Relaxed structures from a DFT study of interstitial Co in SrBi2Ta2O9 (Cmc21)

They can include metastable forms and reference structures, such as a clean host or a free molecule. Learned potentials proposed many of the starting structures, and made any amorphous part.

A periodic cell (Bi16CoO72Sr8Ta16, charge -1), relaxed in HSE06:
113
Lattice="0 0 -11.1166 0 11.1055 -5.5583 12.5713 -2.7764 0" pbc="T T T"
O 10.503 8.384 -15.5
O 1.708 8.384 -15.406
O 6.275 8.429 -15.074
O 8.665 4.555 -14.074
O 0.039 6.714 -14.059
O 3.933 7.345 -14.118
Ta 10.473 4.202 -14.013
Ta 2.1 6.966 -13.99
Sr 0.01 9.748 -14.015
Bi 4.951 3.918 -13.568
Bi 7.481 6.81 -13.535
Bi 5.022 9.557 -13.505
O 10.527 2.749 -12.694
O 2.134 5.499 -12.718
O 10.54 8.302 -12.736
O 1.725 2.744 -12.618
O 10.917 5.529 -12.618
O 1.719 8.291 -12.615
O 6.107 2.532 -12.47
O 6.227 5.512 -12.415
O 6.237 8.25 -12.342
O 3.944 3.764 -11.352
O 0.053 10.008 -11.364
O 8.648 1.084 -11.319
O 0.048 4.396 -11.303
O 8.693 6.792 -11.335
Ta 10.591 6.983 -11.262
O 3.933 9.376 -11.305
Sr 12.566 -1.369 -11.21
Ta 10.467 1.398 -11.233
Ta 2.112 4.162 -11.211
Sr 0.028 6.898 -11.248
Ta 2.082 9.723 -11.209
Bi 7.487 -1.274 -10.785
Bi 7.243 4.343 -10.8
Bi 4.968 1.505 -10.66
Bi 4.863 7.211 -10.733
O 10.89 0.044 -9.862
O 2.094 0.079 -9.95
O 10.576 2.821 -9.905
O 2.162 5.642 -9.946
O 1.663 8.38 -9.854
O 10.632 8.418 -9.936
O 1.733 2.837 -9.837
O 10.999 5.604 -9.833
Co 9.007 5.666 -9.82
O 6.272 0.054 -9.588
O 6.256 8.392 -9.592
O 5.867 5.555 -9.524
O 6.215 2.763 -9.438
O 3.929 1.665 -8.57
O 3.915 7.431 -8.574
Ta 10.465 -1.359 -8.473
O 8.648 -1.042 -8.539
O 0.033 1.173 -8.533
O 0.079 6.647 -8.468
Ta 2.072 1.394 -8.429
Sr 0.009 4.149 -8.432
Ta 10.581 4.164 -8.428
Ta 2.087 6.957 -8.422
Sr 0.029 9.783 -8.398
O 8.72 4.451 -8.344
Bi 7.364 6.698 -8.268
Bi 7.484 1.225 -7.985
Bi 4.953 3.948 -7.911
Bi 4.981 9.558 -7.836
O 2.124 -0.066 -7.168
O 2.212 5.492 -7.158
O 10.496 8.283 -7.157
O 10.896 -0.03 -7.076
O 1.73 2.743 -7.067
O 10.554 2.722 -7.124
O 10.983 5.528 -7.06
O 1.697 8.288 -7.058
O 6.286 -0.112 -6.812
O 6.277 2.634 -6.759
O 6.22 5.349 -6.798
O 6.224 8.349 -6.631
O 8.665 1.018 -5.77
O 3.917 9.411 -5.787
Sr 0.008 1.417 -5.657
Ta 10.481 1.376 -5.669
O 3.92 3.728 -5.678
O 0.045 4.406 -5.749
O 8.674 6.52 -5.733
Ta 10.458 6.922 -5.688
Ta 2.053 9.731 -5.656
O 0.038 9.997 -5.739
Ta 2.091 4.166 -5.643
Sr 0.013 6.923 -5.618
Bi 7.507 4.395 -5.27
Bi 7.504 -1.215 -5.181
Bi 5.023 1.587 -5.178
Bi 5.031 7.136 -5.165
O 2.076 0.074 -4.378
O 10.513 2.828 -4.354
O 2.115 5.627 -4.377
O 10.916 0.052 -4.287
O 1.66 2.831 -4.281
O 10.924 5.597 -4.29
O 6.319 5.715 -4.066
O 6.311 0.133 -4.02
O 6.26 2.916 -4.03
O 8.658 -1.069 -3.051
O 3.906 1.817 -3.048
Ta 10.486 -1.366 -2.893
O 0.029 1.183 -2.905
Ta 2.068 1.421 -2.879
Sr 12.569 1.424 -2.857
Bi 7.483 1.241 -2.419
O 2.131 -0.059 -1.625
O 10.865 -0.018 -1.516
O 6.329 -0.112 -1.231

A periodic cell (Bi16CoO72Sr8Ta16, net moment 1 μB), relaxed in HSE06 with forces of up to 0.24 eV/Å left:
113
Lattice="0 0 -11.1166 0 11.1055 -5.5583 12.5713 -2.7764 0" pbc="T T T"
O 10.454 8.366 -15.478
O 1.691 8.374 -15.415
O 6.268 8.449 -15.14
O 3.919 7.345 -14.16
O 0.026 6.709 -14.093
Ta 10.486 4.187 -14
Ta 2.085 6.958 -14.003
Sr 12.57 6.955 -14.027
O 8.649 4.524 -13.947
Bi 7.458 6.723 -13.488
Bi 5.05 9.559 -13.48
O 10.58 2.708 -12.712
O 2.118 5.507 -12.708
O 10.434 8.287 -12.705
O 1.783 2.739 -12.625
O 10.939 5.53 -12.646
O 1.693 8.291 -12.625
O 6.045 5.526 -12.477
O 6.067 2.604 -12.437
O 6.273 8.246 -12.323
O 8.68 6.463 -11.351
O 8.672 1.08 -11.322
O 0.049 4.366 -11.311
O 12.541 7.219 -11.318
O 3.922 9.433 -11.333
Sr 0.021 1.372 -11.219
Ta 10.527 1.359 -11.227
O 3.968 3.893 -11.196
Ta 2.117 4.163 -11.21
Sr 0.014 6.901 -11.233
Ta 10.57 6.962 -11.235
Ta 2.086 9.713 -11.23
Co 6.039 4.258 -10.927
Bi 8.421 4.292 -10.948
Bi 7.561 -1.219 -10.693
Bi 4.978 1.462 -10.655
Bi 4.967 7.165 -10.704
O 10.907 -0.007 -9.883
O 2.071 0.059 -9.948
O 10.62 2.741 -9.866
O 2.075 5.632 -9.923
O 10.942 5.597 -9.866
O 1.649 8.373 -9.87
O 10.462 8.381 -9.93
O 1.712 2.811 -9.842
O 6.297 0.084 -9.561
O 6.264 8.48 -9.573
O 6.149 2.815 -9.525
O 5.972 5.766 -9.387
O 8.716 4.523 -8.751
O 8.647 -0.985 -8.598
O 12.546 -1.635 -8.516
O 3.91 1.642 -8.514
O 12.569 3.933 -8.482
O 3.869 7.455 -8.53
Ta 10.481 -1.366 -8.45
Ta 2.067 1.394 -8.439
Sr 0.002 4.172 -8.442
Ta 10.564 4.177 -8.415
Ta 2.075 6.975 -8.437
Sr 0 9.757 -8.413
Bi 7.399 6.734 -8.067
Bi 5.027 3.968 -7.978
Bi 7.54 1.238 -7.943
Bi 5.006 9.526 -7.92
O 2.031 -0.071 -7.164
O 2.118 5.507 -7.158
O 10.47 8.274 -7.155
O 10.872 -0.022 -7.089
O 1.688 2.74 -7.074
O 10.447 2.759 -7.121
O 10.866 5.519 -7.069
O 1.642 8.295 -7.065
O 6.322 -0.109 -6.802
O 6.307 2.672 -6.774
O 6.329 5.356 -6.797
O 6.233 8.165 -6.824
O 8.651 1.02 -5.806
O 12.555 1.645 -5.759
O 8.629 6.554 -5.752
O 3.907 9.33 -5.795
Sr 0.001 1.41 -5.658
Ta 10.485 1.382 -5.652
O 3.904 3.758 -5.702
Ta 2.089 4.16 -5.667
Ta 10.433 6.94 -5.661
O 12.563 7.184 -5.728
Ta 2.058 9.709 -5.671
Sr 12.57 4.16 -5.624
Bi 5.011 1.563 -5.195
Bi 7.515 4.36 -5.229
Bi 4.999 7.153 -5.154
Bi 7.533 -1.167 -5.147
O 2.033 0.053 -4.389
O 2.093 5.609 -4.375
O 10.88 0.032 -4.299
O 1.646 2.827 -4.295
O 10.466 2.822 -4.35
O 10.853 5.568 -4.301
O 6.232 2.93 -4.054
O 6.307 0.167 -4.013
O 6.275 5.649 -4.049
O 3.901 1.728 -3.125
O 8.646 -0.989 -2.992
O 12.569 -1.614 -2.946
Ta 10.467 -1.369 -2.878
Ta 2.068 1.403 -2.904
Sr 0.011 4.186 -2.867
Bi 4.956 3.972 -2.563
Bi 7.477 1.234 -2.34
O 2.093 -0.059 -1.615
O 10.894 -0.051 -1.511
O 6.311 -0.14 -1.191

A periodic cell (Bi16CoO72Sr8Ta16, charge +3, net moment 4 μB), relaxed in HSE06 with forces of up to 0.21 eV/Å left:
113
Lattice="0 0 -11.1166 0 11.1055 -5.5583 12.5713 -2.7764 0" pbc="T T T"
O 10.411 8.43 -15.538
O 1.7 8.371 -15.424
O 6.31 8.457 -15.114
O 3.937 7.339 -14.154
O 8.643 4.503 -14.082
O 0.019 6.723 -14.113
Ta 10.497 4.179 -14.025
Ta 2.103 6.965 -14.006
Sr 0.012 9.721 -14.012
Bi 5.109 9.553 -13.539
Bi 7.482 6.612 -13.404
O 10.506 2.693 -12.771
O 2.075 5.513 -12.712
O 10.387 8.223 -12.748
O 1.723 2.755 -12.639
O 10.899 5.475 -12.632
O 1.723 8.303 -12.632
O 6.072 2.589 -12.493
O 6.121 5.314 -12.414
O 6.252 8.189 -12.325
O 8.639 1.105 -11.334
Ta 10.489 1.326 -11.266
O 3.935 3.843 -11.321
O 0.019 4.422 -11.259
O 8.704 6.27 -11.29
O 12.527 7.18 -11.323
O 3.932 9.45 -11.269
Sr 0.015 1.371 -11.2
Ta 2.029 4.182 -11.218
Sr 0.024 6.941 -11.245
Ta 10.54 6.93 -11.233
Ta 2.072 9.727 -11.231
Bi 5.077 1.393 -10.776
Co 5.621 4.456 -10.846
Bi 7.606 -1.232 -10.667
Bi 8.422 4.111 -10.695
Bi 4.887 7.411 -10.709
O 10.361 2.974 -10.097
O 10.426 8.404 -9.98
O 2.076 0.05 -9.939
O 1.716 2.808 -9.861
O 2.131 5.618 -9.933
O 1.677 8.362 -9.874
O 10.863 0.093 -9.839
O 6.226 2.98 -9.819
O 10.919 5.612 -9.839
O 6.111 5.701 -9.653
O 6.328 0.096 -9.55
O 6.256 8.513 -9.544
O 8.696 4.519 -8.666
O 8.653 -0.957 -8.563
O 12.552 3.871 -8.567
O 12.526 -1.632 -8.538
Ta 2.119 1.398 -8.454
O 3.945 1.699 -8.516
O 3.911 7.422 -8.512
Ta 10.501 -1.387 -8.426
Sr 0.033 4.127 -8.418
Ta 10.624 4.184 -8.383
Ta 2.109 6.974 -8.438
Sr 0.023 9.769 -8.426
Bi 7.655 1.143 -7.879
Bi 7.476 6.75 -7.917
Bi 5.027 9.551 -7.859
Bi 4.96 3.903 -7.778
O 2.044 -0.055 -7.155
O 10.48 2.661 -7.24
O 2.111 5.509 -7.171
O 10.489 8.25 -7.21
O 10.889 -0.072 -7.058
O 1.699 2.736 -7.091
O 10.902 5.484 -7.051
O 1.637 8.292 -7.083
O 6.362 -0.149 -6.771
O 6.296 2.595 -6.808
O 6.288 5.378 -6.792
O 6.286 8.204 -6.774
O 8.643 6.563 -5.892
O 8.665 1.012 -5.826
O 3.927 3.772 -5.795
O 0.01 4.415 -5.769
O 3.917 9.353 -5.785
Sr 0.025 1.39 -5.662
Ta 10.513 1.37 -5.663
Ta 2.069 4.162 -5.669
Ta 10.475 6.967 -5.661
O 12.545 7.191 -5.732
Ta 2.071 9.71 -5.669
Sr 0.031 6.943 -5.597
Bi 5.069 1.427 -5.245
Bi 7.559 4.356 -5.174
Bi 7.594 -1.213 -5.093
Bi 5.027 7.135 -5.113
O 2.008 0.053 -4.378
O 10.492 2.861 -4.437
O 2.116 5.604 -4.381
O 10.884 0.057 -4.296
O 1.68 2.832 -4.306
O 10.835 5.62 -4.3
O 6.249 2.88 -4.114
O 6.343 0.151 -4.011
O 6.309 5.651 -4.021
O 3.905 1.737 -3.105
O 12.56 -1.599 -2.971
O 8.654 -0.986 -2.994
Ta 10.484 -1.387 -2.905
Ta 2.059 1.407 -2.896
Sr 0.012 4.194 -2.885
Bi 4.913 3.832 -2.68
Bi 7.507 1.243 -2.374
O 2.082 -0.049 -1.609
O 10.885 -0.05 -1.503
O 6.32 -0.103 -1.164

A periodic cell (Bi16CoO72Sr8Ta16, charge +1, net moment 2 μB), relaxed in HSE06 with forces of up to 0.16 eV/Å left:
113
Lattice="0 0 -11.1166 0 11.1055 -5.5583 12.5713 -2.7764 0" pbc="T T T"
O 10.445 8.376 -15.482
O 1.7 8.375 -15.414
O 6.271 8.45 -15.137
O 3.928 7.338 -14.156
O 0.027 6.717 -14.092
Ta 10.491 4.191 -14.015
O 8.655 4.528 -13.978
Ta 2.092 6.96 -13.999
Sr 0.002 9.728 -14.028
Bi 7.46 6.702 -13.489
Bi 5.065 9.544 -13.489
O 10.55 2.726 -12.704
O 2.105 5.509 -12.708
O 10.421 8.283 -12.71
O 1.773 2.744 -12.625
O 10.921 5.525 -12.642
O 1.707 8.299 -12.624
O 6.127 5.414 -12.475
O 6.063 2.633 -12.401
O 6.259 8.209 -12.33
O 8.669 1.078 -11.332
O 0.038 4.376 -11.304
O 8.687 6.446 -11.319
O 12.542 7.22 -11.319
O 3.931 9.435 -11.297
Sr 0.022 1.374 -11.216
Ta 10.527 1.355 -11.232
O 3.956 3.892 -11.22
Ta 2.108 4.168 -11.209
Sr 0.023 6.907 -11.242
Ta 10.585 6.979 -11.237
Ta 2.093 9.72 -11.225
Co 6.018 4.269 -10.908
Bi 8.511 4.321 -10.913
Bi 7.561 -1.22 -10.689
Bi 4.925 7.237 -10.683
Bi 4.957 1.427 -10.646
O 10.902 0.008 -9.874
O 2.077 0.06 -9.945
O 10.569 2.779 -9.902
O 2.075 5.635 -9.925
O 10.934 5.588 -9.88
O 1.649 8.377 -9.868
O 10.464 8.388 -9.929
O 1.71 2.813 -9.843
O 6.142 2.833 -9.59
O 6.256 8.485 -9.561
O 6.29 0.078 -9.548
O 5.995 5.735 -9.49
O 8.723 4.535 -8.769
O 8.647 -0.972 -8.588
O 12.548 -1.637 -8.514
O 3.915 1.657 -8.517
O 12.563 3.925 -8.494
O 3.88 7.446 -8.547
Ta 10.483 -1.364 -8.449
Ta 2.065 1.395 -8.437
Sr 0.009 4.166 -8.442
Ta 10.586 4.178 -8.4
Ta 2.079 6.976 -8.437
Sr 0.004 9.765 -8.413
Bi 7.38 6.729 -8.079
Bi 7.561 1.203 -7.924
Bi 4.99 3.926 -7.906
Bi 5.006 9.546 -7.896
O 2.043 -0.067 -7.16
O 2.118 5.51 -7.163
O 10.477 8.279 -7.157
O 10.88 -0.027 -7.086
O 1.689 2.741 -7.077
O 10.446 2.749 -7.134
O 10.872 5.524 -7.071
O 1.646 8.295 -7.069
O 6.334 -0.13 -6.787
O 6.297 2.645 -6.779
O 6.312 5.352 -6.814
O 6.235 8.169 -6.824
O 8.656 1.01 -5.813
O 12.563 1.646 -5.763
O 8.629 6.55 -5.777
O 3.911 9.337 -5.792
Sr 0.012 1.415 -5.654
Ta 10.492 1.376 -5.652
O 3.91 3.761 -5.74
Ta 2.084 4.165 -5.665
Ta 10.433 6.949 -5.663
O 12.566 7.185 -5.726
Ta 2.057 9.712 -5.668
Sr 0.009 6.941 -5.615
Bi 5.024 1.524 -5.181
Bi 7.514 4.37 -5.225
Bi 4.996 7.157 -5.154
Bi 7.545 -1.168 -5.125
O 2.034 0.059 -4.386
O 10.475 2.822 -4.359
O 2.101 5.612 -4.377
O 10.885 0.036 -4.3
O 1.662 2.833 -4.295
O 10.855 5.578 -4.307
O 6.23 2.926 -4.055
O 6.317 0.166 -4
O 6.279 5.661 -4.05
O 3.909 1.731 -3.111
O 8.651 -0.975 -2.987
Ta 10.472 -1.364 -2.876
O 0.003 1.17 -2.949
Ta 2.067 1.407 -2.897
Sr 0.017 4.192 -2.865
Bi 4.939 3.941 -2.589
Bi 7.477 1.249 -2.312
O 2.096 -0.058 -1.614
O 10.9 -0.042 -1.513
O 6.305 -0.13 -1.177

A periodic cell (Bi16CoO72Sr8Ta16, charge +2, net moment 3 μB), relaxed in HSE06:
113
Lattice="0 0 -11.1166 0 11.1055 -5.5583 12.5713 -2.7764 0" pbc="T T T"
O 10.429 8.424 -15.521
O 1.7 8.369 -15.419
O 6.299 8.447 -15.116
O 8.647 4.525 -14.065
O 0.02 6.718 -14.102
O 3.934 7.32 -14.15
Ta 10.489 4.187 -14.022
Ta 2.098 6.962 -13.998
Sr 0.015 9.721 -14.012
Bi 5.11 9.548 -13.505
Bi 7.508 6.648 -13.436
O 10.486 2.705 -12.757
O 2.064 5.51 -12.708
O 10.374 8.236 -12.734
O 1.697 2.752 -12.635
O 10.907 5.486 -12.633
O 1.722 8.307 -12.627
O 6.156 5.371 -12.46
O 6.088 2.639 -12.431
O 6.29 8.213 -12.308
O 8.637 1.081 -11.331
Ta 10.493 1.339 -11.256
O 12.562 1.647 -11.262
O 3.894 3.829 -11.286
O 8.706 6.283 -11.289
O 12.517 7.193 -11.32
O 3.939 9.46 -11.267
Sr 0.003 1.37 -11.201
Ta 2.047 4.168 -11.216
Sr 0.024 6.935 -11.243
Ta 10.554 6.943 -11.229
Ta 2.098 9.724 -11.226
Co 5.68 4.38 -10.859
Bi 7.589 -1.237 -10.664
Bi 5.062 1.418 -10.703
Bi 8.414 4.161 -10.713
Bi 4.962 7.322 -10.685
O 10.356 2.967 -10.074
O 10.419 8.398 -9.961
O 2.068 0.051 -9.935
O 1.682 2.802 -9.851
O 2.093 5.618 -9.926
O 1.664 8.369 -9.871
O 10.862 0.09 -9.833
O 10.922 5.606 -9.842
O 6.255 2.901 -9.681
O 6.138 5.767 -9.587
O 6.314 0.069 -9.524
O 6.272 8.526 -9.528
O 8.697 4.546 -8.675
O 8.647 -0.967 -8.576
O 12.547 3.88 -8.552
O 12.523 -1.638 -8.52
O 3.931 1.691 -8.515
O 3.907 7.42 -8.528
Ta 10.491 -1.379 -8.424
Ta 2.1 1.399 -8.448
Sr 0.03 4.138 -8.415
Ta 10.617 4.191 -8.383
Ta 2.109 6.976 -8.447
Sr 0.021 9.773 -8.421
Bi 7.427 6.757 -8.012
Bi 7.614 1.18 -7.892
Bi 5.016 9.572 -7.859
Bi 5.004 3.919 -7.833
O 10.467 2.678 -7.226
O 2.104 5.515 -7.166
O 10.48 8.26 -7.186
O 2.035 -0.053 -7.15
O 10.881 -0.061 -7.056
O 1.694 2.739 -7.084
O 10.888 5.498 -7.051
O 1.638 8.291 -7.084
O 6.348 -0.126 -6.767
O 6.305 2.627 -6.782
O 6.306 5.379 -6.798
O 6.255 8.197 -6.791
O 8.66 1.025 -5.815
O 3.925 3.782 -5.795
O 0.003 4.418 -5.768
O 8.638 6.553 -5.812
O 3.91 9.344 -5.783
Sr 0.026 1.398 -5.654
Ta 10.505 1.375 -5.658
Ta 2.08 4.166 -5.67
Ta 10.451 6.961 -5.655
O 12.556 7.188 -5.729
Ta 2.06 9.711 -5.668
Sr 0.027 6.943 -5.601
Bi 5.053 1.483 -5.19
Bi 7.559 4.372 -5.209
Bi 7.586 -1.173 -5.099
Bi 5.016 7.15 -5.123
O 2.002 0.054 -4.375
O 10.494 2.858 -4.421
O 2.108 5.606 -4.378
O 10.878 0.053 -4.296
O 1.678 2.833 -4.303
O 10.857 5.613 -4.295
O 6.257 2.91 -4.077
O 6.333 0.168 -3.995
O 6.305 5.652 -4.035
O 3.903 1.726 -3.098
O 12.551 -1.602 -2.968
O 8.653 -0.973 -2.986
Ta 10.477 -1.382 -2.894
Ta 2.068 1.412 -2.894
Sr 0.006 4.193 -2.881
Bi 4.976 3.94 -2.642
Bi 7.501 1.257 -2.334
O 2.081 -0.047 -1.605
O 10.879 -0.043 -1.502
O 6.309 -0.098 -1.157

A periodic cell (Bi16CoO72Sr8Ta16, charge +4, net moment 5 μB), relaxed in HSE06 with forces of up to 0.12 eV/Å left:
113
Lattice="0 0 -11.1166 0 11.1055 -5.5583 12.5713 -2.7764 0" pbc="T T T"
O 10.423 8.456 -15.538
O 1.691 8.385 -15.42
O 6.318 8.389 -15.079
O 3.929 7.334 -14.157
O 8.628 4.516 -14.129
O 0.003 6.746 -14.096
Ta 10.481 4.193 -14.01
Ta 2.087 6.98 -13.996
Sr 0.014 9.733 -13.995
Bi 7.475 6.632 -13.476
Bi 5.099 9.515 -13.521
O 10.479 2.704 -12.758
O 10.417 8.251 -12.753
O 2.063 5.539 -12.697
O 1.782 2.786 -12.623
O 10.85 5.493 -12.616
O 1.717 8.325 -12.623
O 6.105 5.296 -12.507
O 5.968 2.717 -12.416
O 6.267 8.165 -12.316
O 8.621 1.043 -11.344
O 0.01 4.446 -11.257
O 8.671 6.418 -11.293
O 12.521 7.181 -11.295
Sr 0.024 1.396 -11.199
Ta 10.444 1.365 -11.242
O 3.929 4.008 -11.179
Ta 1.961 4.217 -11.201
Sr 0.001 6.983 -11.226
Ta 10.551 6.997 -11.228
O 3.947 9.392 -11.246
Ta 2.101 9.724 -11.215
Co 5.668 4.199 -11.039
Bi 4.982 1.25 -10.698
Bi 4.947 7.324 -10.725
Bi 7.588 -1.275 -10.649
Bi 8.46 4.358 -10.636
O 10.345 2.981 -10.059
O 10.43 8.452 -9.964
O 2.073 0.058 -9.931
O 1.715 2.826 -9.853
O 6.213 5.455 -9.879
O 2.066 5.649 -9.91
O 10.844 5.618 -9.85
O 1.68 8.383 -9.852
O 10.869 0.125 -9.825
O 6.173 2.843 -9.843
O 6.271 0.008 -9.517
O 6.278 8.448 -9.533
O 8.649 -0.967 -8.563
O 12.546 3.914 -8.553
O 8.695 4.584 -8.587
O 12.541 -1.616 -8.536
O 3.942 1.668 -8.535
O 3.941 7.371 -8.507
Ta 10.509 -1.35 -8.428
Ta 2.098 1.401 -8.439
Sr 0.035 4.157 -8.395
Ta 10.634 4.189 -8.355
Ta 2.124 6.99 -8.432
Sr 0.02 9.786 -8.425
Bi 7.656 1.127 -7.858
Bi 5.04 9.521 -7.88
Bi 4.982 3.905 -7.807
Bi 7.576 6.781 -7.797
O 10.475 2.673 -7.224
O 10.463 8.266 -7.209
O 2.047 -0.042 -7.129
O 1.714 2.752 -7.083
O 2.084 5.536 -7.15
O 1.652 8.318 -7.078
O 10.888 -0.057 -7.049
O 10.909 5.504 -7.036
O 6.294 2.592 -6.812
O 6.303 5.392 -6.825
O 6.363 -0.17 -6.743
O 6.311 8.233 -6.725
O 8.642 6.588 -5.88
O 8.661 1.014 -5.829
O 3.938 3.811 -5.816
O 0.005 4.415 -5.759
O 3.932 9.369 -5.76
Ta 2.076 4.177 -5.665
O 12.537 7.215 -5.733
Ta 2.087 9.718 -5.665
Sr 0.036 1.413 -5.644
Ta 10.512 1.384 -5.645
Sr 0.034 6.948 -5.592
Ta 10.516 6.985 -5.642
Bi 5.079 1.384 -5.246
Bi 7.567 4.306 -5.187
Bi 7.592 -1.237 -5.081
Bi 5.003 7.129 -5.116
O 2.012 0.058 -4.364
O 10.49 2.877 -4.43
O 2.105 5.612 -4.364
O 10.883 0.075 -4.28
O 1.693 2.846 -4.296
O 10.835 5.644 -4.285
O 6.249 2.858 -4.117
O 6.278 5.606 -4.062
O 6.33 0.109 -3.99
O 3.919 1.729 -3.127
O 12.565 -1.565 -2.936
Ta 10.491 -1.346 -2.87
O 8.652 -0.896 -2.941
Ta 2.077 1.417 -2.889
Sr 0.011 4.21 -2.884
Bi 4.89 3.872 -2.805
Bi 7.509 1.194 -2.325
O 2.09 -0.028 -1.59
O 10.9 -0.02 -1.479
O 6.279 -0.087 -1.146

A periodic cell (Bi16CoO72Sr8Ta16, charge +4, net moment 3 μB), relaxed in HSE06:
113
Lattice="0 0 -11.1166 0 11.1055 -5.5583 12.5713 -2.7764 0" pbc="T T T"
O 10.435 8.452 -15.531
O 1.681 8.394 -15.421
O 6.326 8.357 -15.052
O 8.622 4.529 -14.166
O 3.92 7.33 -14.154
O 12.564 3.983 -14.09
Ta 10.474 4.2 -13.998
Ta 2.07 6.983 -13.992
Sr 0.015 9.739 -13.986
Bi 7.454 6.647 -13.523
Bi 5.074 9.498 -13.49
O 10.435 8.265 -12.756
O 10.48 2.722 -12.734
O 2.039 5.548 -12.698
O 1.795 2.786 -12.623
O 10.82 5.513 -12.622
O 1.709 8.332 -12.619
O 6.05 5.292 -12.525
O 5.859 2.792 -12.417
O 6.262 8.142 -12.31
O 8.65 0.983 -11.366
O 0.006 4.434 -11.264
O 8.631 6.553 -11.303
O 12.51 7.177 -11.27
O 3.96 9.393 -11.273
Sr 0.039 1.417 -11.194
Ta 10.467 1.395 -11.211
Co 5.705 4.091 -11.169
Ta 2.003 4.215 -11.197
Sr 12.563 4.203 -11.217
Ta 10.555 7.033 -11.235
Ta 2.128 9.72 -11.212
O 3.915 4.09 -11.133
Bi 4.937 1.195 -10.68
Bi 5.025 7.197 -10.719
Bi 7.593 -1.278 -10.631
Bi 8.398 4.552 -10.591
O 10.39 2.901 -9.972
O 6.307 5.379 -9.991
O 10.431 8.46 -9.954
O 2.074 0.063 -9.935
O 6.105 2.859 -9.918
O 10.764 5.587 -9.887
O 2.014 5.663 -9.899
O 10.885 0.099 -9.829
O 1.716 2.831 -9.846
O 1.695 8.392 -9.845
O 6.254 -0.004 -9.521
O 6.294 8.407 -9.534
O 8.647 -0.972 -8.56
O 3.947 1.64 -8.557
O 12.549 -1.615 -8.528
O 12.535 3.966 -8.532
O 8.68 4.609 -8.527
O 3.951 7.338 -8.485
Ta 10.523 -1.335 -8.439
Ta 2.097 1.403 -8.437
Sr 0.034 4.181 -8.41
Ta 10.616 4.18 -8.352
Ta 2.125 6.992 -8.434
Sr 0.017 9.768 -8.433
Bi 5.04 9.49 -7.898
Bi 7.681 1.109 -7.845
Bi 5.018 3.924 -7.835
Bi 7.623 6.796 -7.732
O 10.476 2.694 -7.185
O 10.431 8.264 -7.208
O 2.037 -0.04 -7.127
O 10.889 -0.046 -7.054
O 1.723 2.759 -7.083
O 2.055 5.544 -7.143
O 1.659 8.328 -7.074
O 10.898 5.521 -7.038
O 6.296 2.585 -6.836
O 6.31 5.399 -6.829
O 6.378 -0.196 -6.744
O 6.309 8.236 -6.704
O 8.661 1.012 -5.834
O 12.567 1.633 -5.755
O 3.942 3.845 -5.824
O 8.632 6.598 -5.824
O 3.936 9.376 -5.755
Ta 2.084 4.181 -5.67
O 12.534 7.233 -5.744
Ta 2.087 9.718 -5.669
Sr 0.046 1.418 -5.645
Ta 10.525 1.383 -5.631
Sr 0.03 6.946 -5.601
Ta 10.533 6.981 -5.634
Bi 5.096 1.367 -5.247
Bi 7.579 4.284 -5.178
Bi 7.595 -1.287 -5.102
Bi 4.986 7.14 -5.116
O 2.018 0.062 -4.367
O 10.482 2.866 -4.406
O 2.095 5.618 -4.363
O 10.885 0.071 -4.274
O 1.694 2.851 -4.294
O 10.848 5.641 -4.286
O 6.233 2.864 -4.132
O 6.251 5.587 -4.067
O 6.345 0.073 -4.009
O 3.929 1.728 -3.143
O 12.558 -1.579 -2.931
O 8.65 -0.857 -2.921
Ta 2.098 1.42 -2.894
Bi 4.858 3.928 -2.891
Sr 0.017 4.217 -2.862
Ta 10.529 -1.339 -2.845
Bi 7.599 1.068 -2.335
O 2.098 -0.022 -1.593
O 10.916 -0.022 -1.482
O 6.278 -0.095 -1.159
